- Cd2Zn4SeS5 (space group P1), +1% uniaxial strain along [001]: SevenNet-l3i5+D3(BJ) (machine-learned potential) average volume per atom 21.8 Å³/atom
- dipotassium disulfide (space group P6₃/mmc): AM05 ΔE_f -0.88 eV atom⁻¹; vs measured: K2S2 (P-62m): formation enthalpy = -432.2 kJ/mol, or -1.12 eV/atom (298 K)
- boron triiodide (space group P6₃/m), under 4 GPa: rVV10 lowest zone-center optical phonon frequency (negative if imaginary) 45.90 cm-1
- Ge₄Mg₂SSe₃Te₂ (space group Cm): PBEsol (remark: doubtful) CBM effective mass 0.29 m₀
- Zr3NbGa2C2 (space group P3m1): HSE06 (remark: doubtful: it includes the strain energy of another functional's geometry) ΔE_f -0.82 eV atom⁻¹
- AgLi₂PS₃Se (space group Cm): r2SCAN average volume per atom 20.7 Å³/atom
- LiMgO₄V (space group Cmcm): r2SCAN computed smallest direct gap 3.955 eV; vs measured: band gap = 3.43 eV (powder, UV-Vis diffuse reflectance)
- MoPt₅ (space group P6̄2m): OFR2 ΔE_f -0.18 eV atom⁻¹
- Sc3HfTi2P6 (space group C2/m): HSE06 electronic density of states near the Fermi level (within about 0.4 eV) 0.357 states/eV per atom
- MgHg2Se2Te (space group Imm2): r2SCAN lowest zone-center optical phonon frequency (negative if imaginary) 20.64 cm-1
- Ge₅Si₃Y₄ (space group C2): r2SCAN electronic density of states near the Fermi level (within about 0.4 eV) 0.340 states/eV per atom, highest Gamma-point phonon wavenumber of the calculated cell 334.0 cm-1, energy of mixing ΔE_mix (reference states: YSi₂ and YGe₂, both in space group I41/amd) 22.22 meV per atom
- AsBa₂O₇Sb (space group Imma): SevenNet-l3i5 (machine-learned potential) isotropic shear modulus μ (Hill approximation) 72.25 GPa, modulus of elasticity (Hill average) 180.8 GPa, highest Gamma-point phonon wavenumber of the calculated cell 712.5 cm-1, Poisson's ratio (Hill) 0.251, longitudinal wave velocity of the polycrystalline aggregate 5.986 km s⁻¹, polycrystalline shear wave velocity 3.451 km s⁻¹
- Ag₂CdS₄Sn (space group Pm), under uniaxial strain of +4.5% in the [100] direction: LDA average volume per atom 23.6 Å³/atom
- L12 Fe₃Ga, shear strain of +4.5% between the [001] and [110] directions: HSE06 magnetic moment per atom 2.08 μ_B/atom
- hafnium disulfide (space group R3̄m), under uniaxial strain of +1% in the [0001] direction: PBE0 computed smallest direct gap 3.732 eV
- GaZr₃ (space group Pm3̄n), in the unit cell of Ti₃Ga: r2SCAN λ 0.775, electron mean free path at room temperature 2.357 nm
- Fe2P2O7 (space group C2/m): SCAN magnetic moment per atom 0.73 μ_B/atom
- HfZrGe2O8 (space group I-4m2): MGGAC CBM effective mass 0.56 m₀
- S₃Se₂TeZn₆ (space group P3m1): MACE-MPA-0 (machine-learned potential) (remark: without LO-TO splitting) highest optical phonon frequency at Γ 299 cm-1
- Lu₂O₆ScSn₃ (space group C2/m): PBEsol incompressibility 118 GPa
- AlO₆ScY₂ (space group C2/m): HSE06 highest Gamma-point phonon wavenumber of the calculated cell 742.2 cm-1
- BaZn2GaGe (space group I-4m2): PET-MAD-S 1.6 (machine-learned potential) isotropic shear modulus μ (Hill approximation) 9.02 GPa, modulus of elasticity (Hill average) 25.59 GPa, elastic constant C11 85.05 GPa, elastic constant C12 27.65 GPa, elastic constant C13 40.81 GPa, elastic constant C33 88.38 GPa
- MgInZr8Ag2 (space group I4/mmm), on the lattice of MgInZr8Cu2: HISS electronic density of states near the Fermi level (within about 0.4 eV) 0.481 states/eV per atom
- KAg3ZrSe4 (space group P-43m), -0.8% uniaxial strain along [110]: LDA strain energy per atom -0.020 meV per atom, applied uniaxial stress (σ > 0 for tension) 0.025 GPa